How well do first-principles methods describe K3Sb2(NO3)2F7 (C2/m)?

Volume: calculated: DFT (r2SCAN) 14.99 Å³/atom; r²SCANh 14.94 Å³/atom | experiment: 15.31 Å³/atom (diffraction)